Computed values

compound, symmetry, case, theory, remark, result, lab value
inverse Heusler Fe₂CoGa, -, -, r²SCAN, -, mean atomic volume 12 Å³/atom, Fe2CoGa (Fm-3m): volume 11.99 Å³/atom (diffraction)
Li₄Cu₃Ni₃Te₂O₁₆(1 0 0) surface, "Cm, No. 8", -, r²SCAN, -, surface energy per unit area 0.8 J m⁻², -
MgAg₄In, "C2/m, No. 12", -, r²SCAN, -, mean atomic volume 18 Å³/atom, -
B2 YIn, "Pm3̄m, No. 221", -, r²SCAN, -, G 23 GPa; tensile modulus 62 GPa, -
Sr₃Y(BO₃)₃, "R3̄, No. 148", Cl interstitial defect, r²SCAN, with one O atom pushed out of its site, V(host + one Cl atom) − V(host) 30.5 Å3, -
Cu₂TiSe₃, "C2/m, No. 12", -, HSE, -, theoretical band-gap energy 0.8 eV, -
Gd15Cu16SbO48, Cm, -, HSE, -, mean atomic volume 11 Å³/atom, -
Cu3WO6, Pa-3, -, r²SCAN, -, bulk elastic modulus 131 GPa, -
TiCoNi₂, "Amm2, No. 38", -, GGA-PBEsol, -, mean atomic volume 11 Å³/atom, -
Ca3MgTe4, R-3m, -, r²SCAN, -, ρ 4.40 g cm⁻³; energy relative to competing phases 31 meV per atom; cohesion energy 3.81 eV per atom, -
CuPt-ordered Ga₂AsP, "R3m, No. 160", -, "the study of doping limits (r2SCAN, against HSE06's band edges)", -, n-type doping limit below the CBM 0.01 eV; p-type pinning energy relative to the VBM -0.80 eV; lower of the n-type and p-type doping limits -0.80 eV, -
weberite-type Dy₃TaO₇, "C222₁, No. 20", -, r²SCAN, 4f moments left out, magnetic moment per atom 0.0 μ_B/atom, -
Th₂Ir₂Si, "C2/c, No. 15", -, r²SCAN, -, bulk elastic modulus 142 GPa, -
Mg₂₄CdZn₄Ni₃O₃₂, "I4/mmm, No. 139", -, r2SCAN+U, -, ρ 4.50 g cm⁻³; energy relative to competing phases 27 meV per atom, -
NaGaO2, R-3m, -, r²SCAN, -, ρ 5.08 g cm⁻³; energy relative to competing phases 16 meV per atom; cohesion energy 4.44 eV per atom, "NaGaO2 (β-NaFeO2 type, Pna21): density 3.91 g/cm³"
ScRhSb, "Pnma, No. 62", -, GGA-PBEsol, -, enthalpy of formation -0.9 eV per atom, -
Tm3Pd4Ge4, Immm, (121) surface, r²SCAN, -, workfunction 4.1 eV, -
BaSiF₆, "R3̄m, No. 166", -, r²SCAN, -, mean atomic volume 13 Å³/atom, volume 13.08 Å³/atom (diffraction)
ZrAl4C4, P-3m1, (0001) surface, r²SCAN, -, surface energy per unit area 1.2 J m⁻², -
K₆Ti₂O₇, "P2₁/c, No. 14", -, r²SCAN, -, mean atomic volume 19 Å³/atom, volume 19.16 Å³/atom (diffraction)
CrB-type ScSi(0 1 0) surface, -, -, r²SCAN, "on (010), next to Sc", r²SCAN co-adsorption energy of adjacent NH₃ fragments -1.17 eV, -
Y3CuO6, P-1, (1-10) surface, r2SCAN+U, -, ionization potential 6.2 eV, -
Pd₁₃Te₂(0 1 0) surface, "P1̄, No. 2", -, r²SCAN, -, workfunction 4.8 eV, -
Zr4Cu2N, Fd-3m, "neutral N vacancy, N-rich", r²SCAN, -, E_f 4.8 eV, -
Sc2Zr5O13, R3, -, r²SCAN, -, ρ 5.45 g cm⁻³; energy relative to competing phases 38 meV per atom; cohesion energy 7.40 eV per atom, Sc2Zr5O13 (R-3): density 5420 kg/m³
LiCl, "P6₃mc, No. 186", -, r2SCAN+rVV10, -, mean atomic volume 20 Å³/atom, LiCl (Fm-3m): volume 17.00 Å³/atom (diffraction)
Sm2Cd7, P-3m1, -, r²SCAN, -, enthalpy of formation -0.3 eV per atom, -
GdPtAl₂, "Cmcm, No. 63", -, r²SCAN, the magnetic order is undecided, highest magnetic moment on any atom 7.10 μ_B; μ0M 0.00 T; abs(P(EF)) 0.00 %; energy gain of the FM state over the most stable alternative spin configuration -2 meV per magnetic atom, -
Pt₉Cu₃B₅(112̄0) surface, "P6̄2m, No. 189", -, r²SCAN, -, surface energy per unit area 1.8 J m⁻², -
Cs4Ga2Se5, P-1, -, r2SCAN+rVV10, -, ρ 4.54 g cm⁻³; energy relative to competing phases 3 meV per atom; cohesion energy 3.32 eV per atom, -
K₃Bi₂(1 1 1̄) surface, "C2/c, No. 15", -, r2SCAN+rVV10, -, surface energy per unit area 0.3 J m⁻², -
SrCa24Mg7O32, Fmmm, -, r2SCAN0, -, magnetic moment per atom 0.0 μ_B/atom, -